Calculations on tin cadmium selenide (SnCd₂Se₃) in I4/mmm ((100) plane strained biaxially by -1.2%) with GGA-PBE yield a cell volume per atom of 24.7 A^3/atom. Calculations on TaNbN2 in P3m1 with DFT-LDA yield a cell volume per atom of 12.7 A^3/atom. With r2SCAN meta-GGA, we obtain for anticotunnite sodium sulfide a cell volume per atom of 21.1 A^3/atom. Experimentally, Na2S (Fm-3m) has a volume of 23.39 Å³/atom (diffraction). Calculations on NaCl-type lithium bromide with GGA-PBE yield a cell volume per atom of 21.2 A^3/atom. In the lab, it shows a volume of 20.81 Å³/atom (diffraction). Calculations on Mg₂Se₃TeZn₂ in Fmm2 with GGA-PBE yield a cell volume per atom of 26.8 A^3/atom. With GGA-PBEsol, we obtain for lonsdaleite silicon a cell volume per atom of 20.1 A^3/atom. Experiment gives Si (Fd-3m) a volume of 20.02 Å³/atom (298 K, diffraction). Calculations on Pb₂ZrTiO₆ (PZT 50/50) in I4mm with SevenNet-l3i5 (machine-learned potential) yield a cell volume per atom of 14.2 A^3/atom. Calculations on Ge2SbScTe5 in P3m1 with DFT-LDA yield a cell volume per atom of 27.8 A^3/atom. With GGA-PBE, we obtain for CCaFeO₂ in P4/mmm a cell volume per atom of 11.4 A^3/atom. Calculations on magnesium cadmium telluride (MgCdTe₂) in I4̄2d with r²SCAN+rVV10 yield a cell volume per atom of 34.0 A^3/atom. Calculations on LaYO₃ (lanthanum yttrium oxide) in P3m1 with SevenNet-0 (machine-learned potential) yield a cell volume per atom of 15.3 A^3/atom. With GGA-PBEsol, we obtain for magnesium antimonide (Mg₃Sb) in Pm3̄m a cell volume per atom of 22.3 A^3/atom.